Computed values

* La4Ti2W7O27 (space group P321): r2SCAN formation enthalpy -2.82 eV atom⁻¹
* Cs4Te2Se3S (space group Pm, #6): r2SCAN optical dielectric constant calculated with r2SCAN 4.82
* ZnAl3ZrN5 (space group R3m, #160): DD-RSH-CAM with spin-orbit coupling computed difference between the lowest direct and fundamental band gaps (E_dir − E_g) in DD-RSH-CAM 0.76 eV
* β-diarsenic tritelluride: rev-vdW-DF2 density 6.26 g/cc, decomposition energy (negative if stable) 6 meV atom⁻¹ [expt.: As2Te3 (monoclinic, C2/m): density = 6.25 g/cm³]
* Be4B6O12Se (space group I-43m): r2SCAN computed direct band gap 7.72 eV
* C1b MgAgAs: r2SCAN density 5.70 g/cc, decomposition energy (negative if stable) 189 meV atom⁻¹, cohesive energy 2.74 eV atom⁻¹, density of states at the Fermi energy 0.05 per eV per atom
* 2H-MoSe2 (space group P63/mmc): G0W0 with spin-orbit coupling computed electronic band gap 1.34 eV [expt.: band gap = 1.11 eV]
* Ba2YAlO5 (space group P21/m): HSE06 computed direct band gap 5.11 eV
* KTlTi2V2O10 (space group Pna21): r2SCAN+U formation enthalpy -2.62 eV atom⁻¹
* SnO (tin(II) oxide) (space group P31c, #159), (11-21)-oriented surface: r2SCAN+rVV10 γ_surf 0.54 J/m2
* MgBeS2 (space group I-42d), (101) surface: r2SCAN γ_surf 0.78 J/m2
* TlLaO2 (space group R-3m, #166): r2SCANh computed direct band gap 2.82 eV, computed band gap in the presence of spin-orbit coupling 2.69 eV, density 8.09 g/cc, decomposition energy (negative if stable) 122 meV atom⁻¹
* W2B3 (space group R-3m, #166), spin-orbit: if heavy: Eliashberg theory (on r2SCAN's linear response, with PBEsol's spin-orbit correction) r2SCAN superconducting coherence length in the clean limit, including any spin-orbit correction 163 nm, spread of the SC gap Δ(k) over the FS (r2SCAN, incl. any SOC correction) 53 %, λ⟨ω²⟩ (r2SCAN, with any SOC correction) 1057 meV²
* ordered Hf0.3Ti0.7O2 (space group P21/c, #14): HSE06 mean atomic volume 11.0 A^3/atom
* GeAs2S (space group Pmn21): HSE06 computed direct band gap 0.95 eV
* Tl2GeS4 (space group P21/c, #14): r2SCAN+rVV10 modulus of elasticity in shear 7 GPa, E-modulus 18 GPa
* KNi2In9 (space group P6/mmm, #191), spin-orbit: if heavy: r2SCAN r2SCAN electron-phonon resistivity at room temperature in the lowest-resistivity direction, including any SOC correction 16.74 μΩ-cm, ratio of worst-direction to best-direction resistivity in r2SCAN, after any SOC correction 1.84, phonon-limited resistivity at 77 K from the Ziman formula (r2SCAN, including any spin-orbit correction) 5.05 μΩ-cm, phonon-limited TCR at room temperature (r2SCAN, including any SOC correction) 0.344 % per K, electron Drude lifetime τ_D at room temperature from r2SCAN, with spin–orbit correction if any 13.0 fs, Drude plasma frequency from r2SCAN, SOC-corrected where applicable 3.95 eV
* Dy5Se6S (space group C2/m, #12): r2SCAN+rVV10 bulk modulus 76 GPa
* Mg3MnO4 (space group Cmmm, #65): r2SCAN+U mean atomic volume 9.8 A^3/atom
* Ag2SiO3 (silver metasilicate) (space group P212121, #19): r2SCAN formation enthalpy -1.58 eV atom⁻¹
* Tl2HgInO4 (space group P4/mmm, #123): r2SCAN absolute reflectance anisotropy between polarizations at 633 nm 18 points, red-green coordinate a* minus yellow-blue coordinate b* 56
* Pd4H3 (space group R-3m, #166): rev-vdW-DF2 magnetic moment 0.00 μB/atom
* ζ-V2O5 (space group C2/m), temperature: 300: Boltzmann equation in the hybrid HSE06 average lattice thermal conductivity at room temperature from the Boltzmann transport equation (HSE06) 4.04 W/(m K), phonon thermal conductivity κ_ph in the direction where it is lowest, from the Boltzmann equation with HSE06 at room temperature 1.95 W/(m K), κ_L anisotropy (max/min) at room temperature from the HSE06 phonon BTE 3.28, phonon ⟨Γ/ω⟩ at room temperature (HSE06, BTE) 3.24 %, relative coherence contribution to the lattice thermal conductivity at room temperature (BTE, HSE06) 13.80 % [expt.: V2O5 (Pmmn): thermal conductivity = 4.4 W/(m K) (298 K)]
* W2TeSeS2 (space group Cm, #8): r2SCAN optical dielectric constant calculated with r2SCAN 11.83